FrKLuAgCl6 (space group F-43m) | DFT (PBEsol) | index of refraction at 193 nm 2.153 | Im(ñ) at 193 nm 1.069 | static refractive index n(0) averaged over directions 1.817 | optical anisotropy Δn (ne − no) 0.000
NiPt3Si8 (space group Pm-3m), +1.2% biaxial strain in the (110) plane | r2SCAN meta-GGA (remark: doubtful: two programs disagree under PBEsol) | index of refraction at 193 nm 2.075
tetragonal AuCu₅P (space group P4/mmm) | r2SCAN meta-GGA (remark: doubtful: two programs disagree under PBEsol) | index of refraction at 193 nm 1.370
SrNbF6 (space group Fm-3m), -3.6% uniaxial strain along [110] | DFT (PBEsol) (remark: doubtful: two programs disagree under PBEsol) | index of refraction at 193 nm 2.071
tetragonal Mg₂Y₃ (space group P4/mmm), at 1.5 GPa | r2SCAN meta-GGA (remark: doubtful) | index of refraction at 193 nm 1.330
tetragonal Ag₄CuAl₅ (space group P4/mmm) | DFT (PBEsol) (remark: doubtful: two programs disagree under PBEsol) | index of refraction at 193 nm 0.880
SnSb2O6 (space group C2/c) | DFT (PBEsol) | index of refraction at 193 nm 2.095 | Im(ñ) at 193 nm 1.080 | lowest zone-centre optic mode frequency (negative when imaginary) 63.27 cm^-1
orthorhombic K₂HfHF₅ (space group Amm2), at 16 GPa | r2SCAN meta-GGA (remark: doubtful: two programs disagree under PBEsol) | index of refraction at 193 nm 2.200
triclinic Ta₂AgO₆ (space group P1̄) | r2SCAN meta-GGA | index of refraction at 193 nm 2.269 | Im(ñ) at 193 nm 1.200
rhombohedral Au₆Al (space group R3̄) | r2SCAN meta-GGA (remark: doubtful: two programs disagree under PBEsol) | index of refraction at 193 nm 1.653
orthorhombic In₃Ga₅Sb₅As₃ (space group Pmm2) | DFT (PBEsol) (remark: doubtful) | index of refraction at 193 nm 0.742
SnC6Si (space group Amm2) | rSCAN | index of refraction at 193 nm 1.002 | Im(ñ) at 193 nm 0.947
orthorhombic Pt₅Al₆ (space group Immm) | DFT (PBEsol) (remark: doubtful: two programs disagree under PBEsol) | index of refraction at 193 nm 1.975
Pt4Ag3Sn (space group I4/mmm), +2.4% biaxial strain in the (110) plane | DFT (PBEsol) (remark: doubtful: two programs disagree under PBEsol) | index of refraction at 193 nm 1.537
tetragonal Li₂TlAsS₄ (space group I4̄2m) | DFT (PBEsol) | index of refraction at 193 nm 1.682 | Im(ñ) at 193 nm 2.040 | static refractive index n(0) averaged over directions 2.601
tetragonal Al₂GaN₂As (space group I4mm) | rMS-RPBEl | index of refraction at 193 nm 1.913 | Im(ñ) at 193 nm 1.988
orthorhombic H₄NiO₂I₂ (space group Pmna), at 2.5 GPa | HSE06 hybrid DFT (remark: doubtful) | index of refraction at 193 nm 2.193
Cs4Sn2Cl4IBr3 (space group Amm2) | rSCAN (remark: doubtful) | index of refraction at 193 nm 1.707 | Im(ñ) at 193 nm 0.632
CsClF6 (space group R-3m) | r2SCAN meta-GGA (remark: doubtful: two programs disagree under PBEsol) | index of refraction at 193 nm 2.041 | Im(ñ) at 193 nm 0.006
tetragonal Pt₄CuAl₅ (space group P4/mmm) | MGGAC | index of refraction at 193 nm 1.896 | Im(ñ) at 193 nm 1.680
Pd12AuPb3 (space group P4/mmm) | r2SCAN meta-GGA (remark: doubtful: two programs disagree under PBEsol) | index of refraction at 193 nm 1.206
tetragonal Pt₃AgZn₂ (space group P4/mmm) | DFT (PBEsol) (remark: doubtful: two programs disagree under PBEsol) | index of refraction at 193 nm 1.672
hexagonal CeNiSi (space group P6₃/mmc) | DFT (PBEsol) | index of refraction at 193 nm 1.972 | Im(ñ) at 193 nm 2.080
trigonal NaScW₂O₈ (space group P3̄m1) | DFT (PBEsol) | index of refraction at 193 nm 1.859 | static refractive index n(0) averaged over directions 1.845 | optical anisotropy Δn (ne − no) -0.080
trigonal AuAgCu₆In₄ (space group P3m1) | r2SCAN meta-GGA (remark: doubtful: two programs disagree under PBEsol) | index of refraction at 193 nm 1.012
orthorhombic AuZn₅ (space group Amm2) | r2SCAN meta-GGA (remark: doubtful: two programs disagree under PBEsol) | index of refraction at 193 nm 0.560
Ir2HgGa (space group Fm-3m) | MS-B86bl | index of refraction at 193 nm 2.478 | Im(ñ) at 193 nm 2.481
tetragonal CaRhO (space group P4₂/mmc) | r2SCAN meta-GGA | index of refraction at 193 nm 1.778 | Im(ñ) at 193 nm 1.002
orthorhombic ordered Sc₀.₂Al₀.₈N (space group Immm) | DFT (PBEsol) | index of refraction at 193 nm 2.967 | Im(ñ) at 193 nm 0.825 | static refractive index n(0) averaged over directions 2.515 [observed: Sc0.2Al0.8N (wurtzite, P63mc): refractive index = 2.124 (film, at 1550 nm, in the basal plane, prism coupling)]
Y2Pt4ZnGa3 (space group P-4m2) | r2SCAN meta-GGA (remark: doubtful: two programs disagree under PBEsol) | index of refraction at 193 nm 1.460
tetragonal YAu₄Ag₂ (space group I4/mmm) | r2SCAN meta-GGA (remark: doubtful: two programs disagree under PBEsol) | index of refraction at 193 nm 1.045
Rb2KCu3As2 (space group R-3m) | DFT (PBEsol) | index of refraction at 193 nm 1.262 | Im(ñ) at 193 nm 1.528 | static refractive index n(0) averaged over directions 2.722